{"compound": "Sr2GaBiO6", "space_group": "Fm-3m", "system": "on the lattice of Sr2GaTaO6", "method": "PET-OMat-S (machine-learned potential)", "Hill shear modulus [GPa]": 90.09, "Young's modulus (Voigt–Reuss–Hill average) [GPa]": 231.5, "elastic constant C11 [GPa]": 320.9, "elastic constant C12 [GPa]": 108.3, "elastic constant C44 [GPa]": 80.65, "Hill-averaged Poisson ratio": 0.285}
{"compound": "TiSi2O6", "space_group": "C222", "method": "DFT (PBEsol)", "ΔEf [eV/atom]": -2.92}
{"compound": "cubic ceria", "lab value": "shear modulus = 82.7 GPa (cubic fluorite, ceramic, ultrasonic shear sound speed and XRD density), Young's modulus = 215 GPa (polycrystal, nanoindentation), C11 = 403 GPa (Brillouin scattering), C12 = 105 GPa (Brillouin scattering), C44 = 60 GPa (Brillouin scattering)", "method": "DFT (PBEsol)", "Hill shear modulus [GPa]": 79.36, "Young's modulus (Voigt–Reuss–Hill average) [GPa]": 209.4, "elastic constant C11 [GPa]": 355.8, "elastic constant C12 [GPa]": 111.6, "elastic constant C44 [GPa]": 59.08}
{"compound": "wurtzite BAs", "space_group": "P63mc", "lab value": "BAs (zinc blende, F-43m): smallest direct gap = 4.12 eV (300 K, spectroscopic ellipsometry)", "method": "HSE06@PBE", "computed minimum direct band gap [eV]": 3.003}
{"compound": "ordered W0.25Mo0.75Te2", "space_group": "Pmm2", "system": "+4.5% [010]/[001] shear strain", "method": "DFT-LDA", "computed minimum direct band gap [eV]": 0.748}
{"compound": "rutile SnO2", "space_group": "P42/mnm", "system": "+1% biaxial strain in the (110) plane", "lab value": "unstrained SnO2 (rutile, P42/mnm): highest zone-centre phonon = 776 cm⁻¹ (single crystal, B2g, Raman)", "method": "r2SCAN meta-GGA", "remark": "without LO-TO splitting", "maximum zone-center phonon frequency (no LO-TO splitting) [cm^-1]": 747}
{"compound": "Hg3BN3", "space_group": "P4/mmm", "method": "HSE03", "computed electronic band gap [eV]": 0.00}
{"compound": "Cs2SnF6 (cesium hexafluorostannate)", "space_group": "P-3m1", "method": "DFT-LDA", "atomic volume [Å3/atom]": 17.4}